AlAg [P3m1] by EAM (force field) (remark: doubtful: it relaxed to a cell whose proportions differ from the given one's by over 8%) → mean atomic volume 17 Å^3/atom [lab value: AlAg (R-3m): volume = 17.18 Å³/atom (diffraction)]
cuprite (Cu2O) by DFT (PBEsol) → mean atomic volume 13 Å^3/atom [lab value: volume = 12.97 Å³/atom (diffraction)]
wurtzite BP, 3 GPa by vdW-DF-cx → mean atomic volume 12 Å^3/atom [lab value: BP (F-43m) at ambient pressure: volume = 11.68 Å³/atom (diffraction)]
CaAl2Si2 [P-3m1] by r2SCAN meta-GGA → mean atomic volume 21 Å^3/atom [lab value: volume = 21.11 Å³/atom (diffraction)]
RuNbN [P4/nmm] by DFT (PBE) → mean atomic volume 13 Å^3/atom
NiRu [P4/mmm] by DFT (PBE) → mean atomic volume 12 Å^3/atom
hcp Hf, (0001) plane strained biaxially by +2% by DFT (PBEsol) → mean atomic volume 22 Å^3/atom [lab value: unstrained Hf (P63/mmc): volume = 22.38 Å³/atom (diffraction)]
SrPd2P2 [I4/mmm] by DFT-LDA → mean atomic volume 17 Å^3/atom [lab value: volume = 17.48 Å³/atom (diffraction)]
B2NP [Cm], +1.5% [010] uniaxial strain by PBE+D3(BJ) → mean atomic volume 10 Å^3/atom
Li2CaSiO4 [I-42m] by DFT (PBE) → mean atomic volume 11 Å^3/atom [lab value: volume = 10.33 Å³/atom (diffraction)]
rutile SnO2 [P42/mnm] by PET-MAD-S 1.6+D3(BJ) (machine-learned potential) → mean atomic volume 12 Å^3/atom [lab value: volume = 11.91 Å³/atom (diffraction)]
Al2NP [P3m1] by PET-OMAD-S (machine-learned potential) → mean atomic volume 15 Å^3/atom
Hg2SeS [P-4m2] by DFT (PBE) → mean atomic volume 29 Å^3/atom
D022 TaAl3 [I4/mmm] by DFT (PBE) → mean atomic volume 16 Å^3/atom [lab value: volume = 15.75 Å³/atom (293 K, diffraction)]
wurtzite CdS [P63mc] by DFT-LDA → mean atomic volume 24 Å^3/atom [lab value: volume = 25.12 Å³/atom (diffraction)]
CdIn2 [Fm-3m] by PBE+SOC → mean atomic volume 29 Å^3/atom